[r²SCAN] Sr2NiRh2 (Cmce), (010) surface: electron work function = 2.53 eV
[derived from the RPA on the volume (on r2SCAN's orbitals)] ordered Hf₀.₂₅Ti₀.₇₅ (#194): density (RPA) = 7.115 g/cc
[r²SCAN] (1 3 0)-oriented orthorhombic Mn₂B surface: electron work function = 4.81 eV
[r²SCAN] B₁₈H₁₆S₂ (#14): modulus of rigidity = 2 GPa, elastic modulus = 6 GPa
[the RPA on the volume (on r2SCAN's orbitals)] CaSO₄·2H₂O (#15): V_0 (RPA) = 10.19 Å3/atom [experimental value: volume 10.22 Å³/atom (150 K, diffraction)]
[r²SCAN] MnPd₅ (#65): bulk modulus = 170 GPa
[r²SCAN] Zr2Co2Zn (P4/mbm), (210) surface: electron work function = 3.52 eV
[r2SCAN+rVV10] (1 0 1)-oriented Sr₂Bi surface (#139): specific surface energy = 0.60 J m⁻²
[r²SCAN] Sr₂OsH₆ (#225): formation energy = -0.69 eV per atom
[r²SCAN] tetragonal scheelite BiVO₄: volume per atom = 12.7 Å3/atom [experimental value: BiVO4 (Pbcn): volume 13.51 Å³/atom (diffraction)]
[G0W0 with spin-orbit coupling] BaLaF5 (C2/c): theoretical E_g = 11.41 eV
[r²SCAN] HfFe₆Ga₆ (#71): volume per atom = 13.8 Å3/atom
[r²SCAN] Ba₂NbO₄ (#139): formation energy = -3.02 eV per atom
[r²SCAN] ilmenite-type CuVO₃ (#148): modulus of rigidity = 38 GPa, elastic modulus = 106 GPa
[HSE06] AgPF₆ (#225): theoretical E_g^dir = 5.47 eV
[HSE06] K₂CaP₂O₆ (#12): theoretical E_g^dir = 7.21 eV
[r²SCAN] MoRu₂ (#63): modulus of rigidity = 149 GPa, elastic modulus = 385 GPa
[r2SCAN with independent particles and HSE06's gap, where absorption reaches 1 per μm] Sr₂AlO₃F (#129), gap: HSE06, wavelength: 589, thickness: 500 (remark: by direct transitions alone, 0.92 eV above the indirect gap): photon energy at α = 1 × 10⁴ cm⁻¹ = 5.99 eV
[r2SCANh] Ta3O8 (Pmma): theoretical E_g = 0.00 eV
[HSE06] NaCdVO₄ (#63): theoretical E_g = 4.70 eV
[HSE06] SmBiS₃ (#62) (remark: 4f levels left out): theoretical E_g^dir = 2.27 eV
[r²SCAN] BaCoSi2 (Pmmn), (001) surface, no spin: specific surface energy = 0.64 J m⁻²
[r²SCAN] BaSr₂Sb₂O₈ (#166): bulk modulus = 80 GPa
[r²SCAN] Fe₃Ga₃Si₂ (#2): net spin moment = 0.00 μB/atom